DFT results

InAl2Sb3 (space group P3m1) / PET-OMat-S (machine-learned potential) / shear modulus (Hill average) 22.69 GPa / Young's modulus (Hill average) 58.21 GPa / elastic constant C11 78.02 GPa / elastic constant C12 29.68 GPa / elastic constant C13 24.89 GPa / elastic constant C33 86.94 GPa
InP (space group #194) / SevenNet-l3i5 (machine-learned potential) / shear modulus (Hill average) 13.72 GPa / Young's modulus (Hill average) 38.57 GPa / energy relative to the wurtzite structure 264.5 meV/atom / Poisson's ratio (Hill average) 0.405 / longitudinal speed of sound in a polycrystal 3.929 km/s / transverse speed of sound in a polycrystal 1.569 km/s; vs lab value: InP (F-43m): shear modulus = 34.3 GPa (isotropic average of measured elastic constants), Young's modulus = 86 GPa, Poisson's ratio = 0.36; InP (zincblende, F-43m): longitudinal speed of sound = 5.13 km/s (300 K), transverse speed of sound = 3.103 km/s (300 K, one of two shear modes)
Ba3NP (space group Pm-3m) / DFT-PBEsol / shear modulus (Hill average) 27.67 GPa / Young's modulus (Hill average) 68.36 GPa / elastic constant C11 93.91 GPa / elastic constant C12 17.64 GPa / elastic constant C44 22.27 GPa / Poisson's ratio (Hill average) 0.235
wurtzite BeTe (space group P63mc) / PET-MAD-S 1.6 (machine-learned potential) / shear modulus (Hill average) 36.38 GPa / Young's modulus (Hill average) 89.18 GPa / elastic constant C11 107.6 GPa / elastic constant C12 32.72 GPa / elastic constant C13 20.92 GPa / elastic constant C33 123.4 GPa
Sn3Hf3N8 (space group #166) / PET-OMat-S (machine-learned potential) / shear modulus (Hill average) 80.18 GPa / Young's modulus (Hill average) 209.5 GPa / elastic constant C11 298.3 GPa / elastic constant C12 138.8 GPa / elastic constant C13 108.3 GPa / elastic constant C33 316.1 GPa
Mg2AsI (space group #160) / PET-OMat-S+D3(BJ) (machine-learned potential) / shear modulus (Hill average) 9.42 GPa / Young's modulus (Hill average) 25.16 GPa / elastic constant C11 58.70 GPa / elastic constant C12 33.27 GPa / elastic constant C13 8.38 GPa / elastic constant C33 33.02 GPa
AlNbHfC (space group #156) / SevenNet-l3i5 (machine-learned potential) / shear modulus (Hill average) 68.78 GPa / Young's modulus (Hill average) 178.8 GPa / highest zone-centre vibration of the computed cell 573.9 cm⁻¹ / energy relative to the P-3m1 order -10.47 meV/atom / Poisson's ratio (Hill average) 0.299 / longitudinal speed of sound in a polycrystal 5.420 km/s
Ru2AgNi (space group #99) / SevenNet-0 (machine-learned potential) / shear modulus (Hill average) 41.02 GPa / Young's modulus (Hill average) 114.8 GPa / elastic constant C11 259.0 GPa / elastic constant C12 113.8 GPa / elastic constant C13 193.5 GPa / elastic constant C33 230.3 GPa
CdHg3S2Se2 (space group P3m1) / PET-OMAD-S (machine-learned potential) / shear modulus (Hill average) 13.50 GPa / Young's modulus (Hill average) 37.38 GPa / elastic constant C11 72.56 GPa / elastic constant C12 47.79 GPa / elastic constant C13 39.48 GPa / elastic constant C33 84.26 GPa
ordered Sn0.2Si0.8C (space group #44) / GFN1-xTB (tight binding) / shear modulus (Hill average) 121.1 GPa / Young's modulus (Hill average) 301.0 GPa
FeCo2Pt2 (space group I4/mmm) / EAM (force field) (remark: doubtful: it relaxed to a cell whose proportions differ from the given one's by over 8%) / shear modulus (Hill average) 62.30 GPa / Young's modulus (Hill average) 171.4 GPa / elastic constant C11 293.5 GPa / elastic constant C12 217.9 GPa / elastic constant C13 212.0 GPa / elastic constant C33 233.9 GPa
HfZrN2 (space group P-6m2) / SevenNet-l3i5 (machine-learned potential) / shear modulus (Hill average) 134.1 GPa / Young's modulus (Hill average) 344.9 GPa / elastic constant C11 449.1 GPa / elastic constant C12 177.2 GPa / elastic constant C13 162.8 GPa / elastic constant C33 513.4 GPa
2H-AlN / PET-OMAD-S (machine-learned potential) / shear modulus (Hill average) 117.0 GPa / Young's modulus (Hill average) 292.1 GPa / elastic constant C11 370.1 GPa / elastic constant C12 130.8 GPa / elastic constant C13 93.82 GPa / elastic constant C33 362.1 GPa; vs lab value: shear modulus = 137 GPa (ceramic, 298 K), Young's modulus = 330 GPa (commercial ceramic), C11 = 411 GPa (wurtzite, single crystal, Brillouin scattering), C12 = 140 GPa (wurtzite, 300 K), C13 = 100 GPa, C33 = 395 GPa (wurtzite)
In2S2Te (space group #109) / SevenNet-0 (machine-learned potential) / shear modulus (Hill average) 8.56 GPa / Young's modulus (Hill average) 21.30 GPa / elastic constant C11 28.87 GPa / elastic constant C12 3.97 GPa / elastic constant C13 8.01 GPa / elastic constant C33 27.43 GPa
Nb2MoRu9 (space group P4/mmm) / PET-OMat-S (machine-learned potential) / shear modulus (Hill average) 122.5 GPa / Young's modulus (Hill average) 317.9 GPa / elastic constant C11 367.0 GPa / elastic constant C12 208.9 GPa / elastic constant C13 211.3 GPa / elastic constant C33 361.9 GPa
SnMg2GeO6 (space group #146) / rigid-ion Morse (force field) / shear modulus (Hill average) 78.95 GPa / Young's modulus (Hill average) 204.3 GPa / elastic constant C11 328.7 GPa / elastic constant C12 130.3 GPa / elastic constant C13 85.14 GPa / elastic constant C33 251.2 GPa
rutile WO2 / PET-OMAD-S (machine-learned potential) / shear modulus (Hill average) 134.5 GPa / Young's modulus (Hill average) 348.6 GPa / elastic constant C11 394.6 GPa / elastic constant C12 305.0 GPa / elastic constant C13 166.4 GPa / elastic constant C33 500.8 GPa
RuSe2 (space group #58) / PET-MAD-S 1.6 (machine-learned potential) / shear modulus (Hill average) 91.03 GPa / Young's modulus (Hill average) 223.2 GPa / Poisson's ratio (Hill average) 0.226 / longitudinal speed of sound in a polycrystal 5.745 km/s / transverse speed of sound in a polycrystal 3.419 km/s / elastic Debye temperature 426.8 K
SnGe2N4 (space group #6) / MACE-MPA-0 (machine-learned potential) / shear modulus (Hill average) 47.49 GPa / Young's modulus (Hill average) 125.2 GPa
AlInCu2O4 (space group #10) / SevenNet-0 (machine-learned potential) / shear modulus (Hill average) 41.41 GPa / Young's modulus (Hill average) 113.2 GPa
Pt3PbCaO8 (space group #160) / SevenNet-0 (machine-learned potential) / shear modulus (Hill average) 37.89 GPa / Young's modulus (Hill average) 102.6 GPa / elastic constant C11 187.3 GPa / elastic constant C12 107.2 GPa / elastic constant C13 83.82 GPa / elastic constant C33 144.4 GPa
ZrNiF6 (space group #225) / PET-OMat-S (machine-learned potential) / shear modulus (Hill average) 35.72 GPa / Young's modulus (Hill average) 93.92 GPa / elastic constant C11 195.3 GPa / elastic constant C12 28.99 GPa / elastic constant C44 18.63 GPa
hexagonal CdTe / DFT-PBE / shear modulus (Hill average) 12.82 GPa / Young's modulus (Hill average) 34.31 GPa / elastic constant C11 53.59 GPa / elastic constant C12 28.93 GPa / elastic constant C13 23.01 GPa / elastic constant C33 62.13 GPa; vs lab value: CdTe (F-43m): shear modulus = 14.2 GPa; CdTe (zincblende, F-43m): Young's modulus = 37 GPa
In3BP4 (space group P-43m) / DFT-PBEsol / shear modulus (Hill average) 40.99 GPa / Young's modulus (Hill average) 105.4 GPa / elastic constant C11 119.1 GPa / elastic constant C12 63.78 GPa / elastic constant C44 53.34 GPa
FeCrSc2O6 (space group #146) / PET-OMat-S (machine-learned potential) / shear modulus (Hill average) 76.32 GPa / Young's modulus (Hill average) 199.8 GPa / elastic constant C11 299.1 GPa / elastic constant C12 148.8 GPa / elastic constant C13 120.0 GPa / elastic constant C33 219.7 GPa
Cd6S5Se (space group #8) / MACE-MPA-0 (machine-learned potential) / shear modulus (Hill average) 14.62 GPa / Young's modulus (Hill average) 39.88 GPa
ordered InSe0.625S0.375 (space group #8) / PET-OMat-S+D3(BJ) (machine-learned potential) / shear modulus (Hill average) 14.96 GPa / Young's modulus (Hill average) 38.11 GPa / Poisson's ratio (Hill average) 0.274
antifluorite Mg2Ge (space group #225), on the lattice of Mg2Si / DFT (LDA) / shear modulus (Hill average) 47.15 GPa / Young's modulus (Hill average) 111.8 GPa / elastic constant C11 122.8 GPa / elastic constant C12 27.51 GPa / elastic constant C44 46.83 GPa / Poisson's ratio (Hill average) 0.186; vs lab value: unstrained Mg2Ge (Fm-3m): shear modulus = 46.9 GPa (single crystal, isotropic average of measured single-crystal elastic constants), C11 = 117.9 GPa (sound velocities), C12 = 23 GPa, C44 = 46.5 GPa
zinc-blende Si0.5Ge0.5 / PET-MAD-S 1.6 (machine-learned potential) / shear modulus (Hill average) 47.43 GPa / Young's modulus (Hill average) 118.3 GPa / energy relative to the P63mc structure -13.53 meV/atom
ordered In0.25Ga0.75Sb (space group #156) / MACE-MPA-0 (machine-learned potential) / shear modulus (Hill average) 23.64 GPa / Young's modulus (Hill average) 60.64 GPa / elastic constant C11 78.69 GPa / elastic constant C12 34.15 GPa / elastic constant C13 24.74 GPa / elastic constant C33 93.61 GPa
In3P2As (space group #119) / MACE-MPA-0+D3(BJ) (machine-learned potential) / shear modulus (Hill average) 25.84 GPa / Young's modulus (Hill average) 68.83 GPa / elastic constant C11 109.8 GPa / elastic constant C12 36.59 GPa / elastic constant C13 57.63 GPa / elastic constant C33 90.06 GPa
Co2CdO3 (space group #8) / CHGNet 0.3.0 (machine-learned potential) / shear modulus (Hill average) 18.36 GPa / Young's modulus (Hill average) 51.55 GPa / Poisson's ratio (Hill average) 0.404 / longitudinal speed of sound in a polycrystal 4.504 km/s / transverse speed of sound in a polycrystal 1.807 km/s / elastic Debye temperature 254.7 K